Computed values

1. Sc2AsSe [P4/mmm, no. 123]: PET-OMAD-S (machine-learned potential) isotropic shear modulus μ (Hill approximation) 52.11 GPa, polycrystalline Young's modulus (Hill) 131.5 GPa, c11 153.0 GPa, c12 92.67 GPa, c13 27.99 GPa, c33 224.0 GPa
2. Ca2MgTe3 [P-3m1, no. 164]: HLE17 CBM effective mass 0.53 m0
3. Hg3SSe2 [I-4m2, no. 119]: Stillinger-Weber (force field) (remark: without LO-TO splitting) highest optical phonon frequency at Γ 337 cm-1
4. SrHfPt [P4/nmm]: r²SCAN DOS near E_F (about ±0.2 eV) 0.834 states/eV per atom, unscreened plasma energy averaged over polarisation directions 3.440 eV, bare in-plane plasma frequency ω_p,ab 4.071 eV, Drude plasma energy ħω_p along the c axis 1.536 eV, bulk resistivity × MFP, directional mean 17.75 10⁻¹⁶ Ω m², product of resistivity and electron mean free path in the ab plane 12.62 10⁻¹⁶ Ω m²
5. LuNbO4 [C2/m]: r²SCAN direction-averaged optical dielectric constant 4.055, directionally averaged long-wavelength refractive index 2.014
6. VTiRh6 [P4/mmm, no. 123]: HSE calculated energy band gap 0.00 eV
7. ScTiNi4 [F-43m]: optB88-vdW DOS near E_F (about ±0.2 eV) 1.013 states/eV per atom
8. Nb2Ti3Mn [R-3m]: HSEsol c44 74.88 GPa, Poisson's ratio from the Hill-averaged bulk and shear moduli 0.295, aggregate compressional wave velocity V_P 6.468 km s⁻¹, v_t (polycrystal) 3.485 km s⁻¹, Debye temperature derived from elastic moduli 463.1 K
9. SrAgI6 [P-1, no. 2]: DFT-LDA (remark: doubtful: it relaxed to a cell whose proportions differ from the given one's by over 8%) calculated energy band gap 0.00 eV
10. zinc-blende ZnSe [F-43m]: MACE-MPA-0+D3(BJ) (machine-learned potential) (remark: without LO-TO splitting) highest optical phonon frequency at Γ 205 cm-1 [experiment: highest zone-centre phonon 205 cm⁻¹ (zinc blende, powder, 300 K, Raman scattering)]
11. PbSnZn2Te4 [C2/m, no. 12]: r2SCAN+SOC (remark: doubtful: it includes the strain energy of another functional's geometry) heat of formation -0.25 eV/atom
12. GeS2 [Fdd2, no. 43], +1.6% uniaxial strain along [010]: GGA-PBEsol (remark: without LO-TO splitting) highest optical phonon frequency at Γ 428 cm-1
13. InPbI2Br [Cm, no. 8]: GGA-PBEsol Γ-point frequency of the computational cell's topmost phonon branch 129.6 cm-1
14. Ca3La3Al2GaSi3 [C2]: GGA-PBEsol bulk modulus 55 GPa
15. Cs2Na2Mg4SbAs3 [I4mm, no. 107]: optPBE-vdW CBM effective mass 0.13 m0
16. In2AlP2As [Cm, no. 8]: SevenNet-l3i5+D3(BJ) (machine-learned potential) isotropic shear modulus μ (Hill approximation) 31.66 GPa, polycrystalline Young's modulus (Hill) 81.20 GPa, Γ-point frequency of the computational cell's topmost phonon branch 406.5 cm-1, Poisson's ratio from the Hill-averaged bulk and shear moduli 0.282, calculated Vickers hardness (empirical relation) 4.781 GPa, aggregate compressional wave velocity V_P 4.852 km s⁻¹
17. Cd3ZnSe4 [Amm2, no. 38], +1.2% shear strain between [010] and [100]: HSE calculated energy band gap 1.56 eV
18. V5Ru3 [Cmmm, no. 65]: PET-OMat-S (machine-learned potential) average volume per atom 13.5 Å3/atom
19. Ru3CuSi2 [P4/mmm, no. 123]: PET-MAD-S 1.6 (machine-learned potential) c44 115.3 GPa, Poisson's ratio from the Hill-averaged bulk and shear moduli 0.291, aggregate compressional wave velocity V_P 6.205 km s⁻¹, v_t (polycrystal) 3.368 km s⁻¹, Debye temperature derived from elastic moduli 481.9 K
20. Ge5C [P3m1, no. 156]: r2SCAN+rVV10 DOS near E_F (about ±0.2 eV) 0.065 states/eV per atom
21. Hf3Nb5Ru4 [I4/mmm]: HSE calculated energy band gap 0.00 eV
22. Ba4Se3Te [I4/mmm, no. 139]: GGA-PBEsol lowest q = 0 optical phonon frequency ν_opt (minus sign if imaginary) 47.15 cm-1, direction-averaged optical dielectric constant 5.707, directionally averaged long-wavelength refractive index 2.389, signed birefringence (n_ε − n_ω) -0.001
23. c-BP, -1.2% biaxial strain in the (111) plane: r2SCAN+D3(BJ) calculated lowest direct band-gap energy E_dir 3.429 eV [experiment: BP (F-43m): smallest direct gap 4.25 eV (film, photo- and electroreflectance)]
24. Ga3AlP3Sb [R3m, no. 160]: r²SCAN calculated energy band gap 0.84 eV
25. BaAg5 [P6/mmm, no. 191]: r2SCAN+SOC calculated energy band gap 0.00 eV
26. Zn2BC2 [I4/mmm, no. 139]: HSE c33 419.7 GPa, c44 34.85 GPa, Poisson's ratio from the Hill-averaged bulk and shear moduli 0.392, aggregate compressional wave velocity V_P 5.845 km s⁻¹, v_t (polycrystal) 2.463 km s⁻¹, Debye temperature derived from elastic moduli 376.2 K
27. BaInGe [C2/m, no. 12]: HSE03 DOS near E_F (about ±0.2 eV) 0.120 states/eV per atom
28. MgCuO2 [Cmme, no. 67], +1.5% uniaxial strain along [010]: HSE average volume per atom 9.5 Å3/atom
29. SrHfO3 [Cmcm, no. 63]: r²SCAN lowest q = 0 optical phonon frequency ν_opt (minus sign if imaginary) -76.67 cm-1, direction-averaged optical dielectric constant 4.081, directionally averaged long-wavelength refractive index 2.020
30. Rh2AuAl [P4/mmm, no. 123]: PBEsol+DMFT max. long-lived d moment (PM state) 0.142 μB, max. instantaneous d moment 1.183 μB, quasiparticle mass enhancement 1.220
31. zinc-blende BeS [F-43m, no. 216], +2% uniaxial strain along [001], other dimensions held: PET-OMat-S (machine-learned potential) (remark: without LO-TO splitting) highest optical phonon frequency at Γ 541 cm-1
32. Be3ZnSe3Te [Pm, no. 6]: r²SCAN CBM effective mass 0.41 m0